DFT (r2SCAN) run on orthorhombic BGaAl3As5 (Imm2) (remark: without LO-TO splitting) finished: highest Γ-point phonon frequency = 573 1/cm
MACE-MPA-0 (machine-learned potential) run on rhombohedral TiMo2Nb3C3 (R3) (remark: without LO-TO splitting) finished: highest Γ-point phonon frequency = 581 1/cm
GAM run on tetragonal Cu2CdSnTe4 (I-42m) (remark: without LO-TO splitting) finished: highest Γ-point phonon frequency = 166 1/cm; vs experiment: highest zone-centre phonon 196 cm⁻¹ (powder, Raman)
DFT (r2SCAN) run on MgCdGe2P4 (I-4) (remark: without LO-TO splitting) finished: highest Γ-point phonon frequency = 384 1/cm
GFN1-xTB (tight binding) run on orthorhombic Nb8Al (Fmmm) (remark: without LO-TO splitting) finished: highest Γ-point phonon frequency = 225 1/cm
PET-OMat-S (machine-learned potential) run on In5Al2Sb7 (R3m) (remark: without LO-TO splitting) finished: highest Γ-point phonon frequency = 296 1/cm
HISS run on rhombohedral CaTaN2 (R-3m) (remark: without LO-TO splitting) finished: highest Γ-point phonon frequency = 666 1/cm
hybrid DFT (HSE06) run on tetragonal VIr2Zn (P4/mmm), (001) biaxial strain, ε = -1% (remark: without LO-TO splitting) finished: highest Γ-point phonon frequency = 308 1/cm
EAM (force field) run on Pt3Ag2Cu (P-3m1), +2% uniaxial strain along [11-20], other dimensions held (remark: without LO-TO splitting) finished: highest Γ-point phonon frequency = 229 1/cm
hybrid DFT (HSE06) run on monoclinic Cd2HgSeTe2 (Cm), +2.25% [001]/[010] shear strain (remark: without LO-TO splitting) finished: highest Γ-point phonon frequency = 172 1/cm
DFT (r2SCAN) run on WMoPt2 (P4/mmm) (remark: without LO-TO splitting) finished: highest Γ-point phonon frequency = 220 1/cm
PET-OMAD-S (machine-learned potential) run on tetragonal Y3Ru2Au (P4/mmm), +3% axial strain along [100] at fixed cross-section (remark: without LO-TO splitting) finished: highest Γ-point phonon frequency = 207 1/cm
DFT (r2SCAN) run on Mg4SiGeO8 (F-43m) (remark: without LO-TO splitting) finished: highest Γ-point phonon frequency = 804 1/cm
PBEsol+D3(BJ)-ATM run on tetragonal Cd4SSe2Te (P-4m2), P = 6 GPa (remark: without LO-TO splitting) finished: highest Γ-point phonon frequency = 315 1/cm
r2SCAN+D3(BJ) run on HfPtSe3Te (P3m1), -0.75% biaxial strain in the (0001) plane (remark: without LO-TO splitting) finished: highest Γ-point phonon frequency = 224 1/cm
DFT (r2SCAN) run on trigonal GaAlAsSb (P3m1), P = 4 GPa (remark: without LO-TO splitting) finished: highest Γ-point phonon frequency = 352 1/cm